Compound  Space group  Case  Functional  Calculated band gap Eg [eV]  measured
(100) Ge2Si surface  P2/m  hydrogen-terminated film, 10.3 Å thick  HSE06 hybrid DFT  1.89  -
TaGeSb  -  (100) film, roughly 7 angstroms thick, using the ordered phase's crystallographic axes  HSE06 hybrid DFT  0.00  -
(100) ordered Cd0.6Zn0.4Te surface  I-4m2  t_film = 6.7 Å  HISS  2.53  Cd0.6Zn0.4Te (alloy, F-43m): band gap = 1.84 eV (film, 4.5 K, exciton photoluminescence plus binding energy)
(001) Lu2Te3 surface  Fddd  t_film = 12.6 Å  HSE06 hybrid DFT  1.83  -
(110) L21 ScPd2Al surface  -  t_film = 11.1 Å  vdW-DF-cx  0.00  -
Sr2OSe  Cmcm  -  HSE06 hybrid DFT  2.87  -
Y4PtZn2Al  R-3m  -  BEEF-vdW  0.00  -
(100) α-ThCl4 surface  -  t_film = 12.9 Å  r2SCAN meta-GGA  4.27  -